{"compound": "alpha-Sn", "space_group": "Fd-3m", "lab value": "volume = 34.19 Å³/atom (diffraction)", "method": "AM05", "average volume per atom [Å^3/atom]": 35.3}
{"compound": "MoSe4W", "space_group": "P-6m2", "system": "+2.4% (0001) biaxial strain, out-of-plane dimension fixed", "method": "PBE+D3(BJ)", "energy difference ΔE with respect to the unstrained lattice [meV atom⁻¹]": 15.31, "mean in-plane normal stress in the tension-positive convention [GPa]": 5.041}
{"compound": "Li2Sr", "space_group": "Fd-3m", "method": "vdW-DF-cx", "average volume per atom [Å^3/atom]": 31.9}
{"compound": "wurtzite CdTe", "system": "+1% (0001) biaxial strain", "method": "Stillinger-Weber (force field)", "frequency of the lowest Γ-point optical mode (negative values denote imaginary frequencies) [1/cm]": 53.26}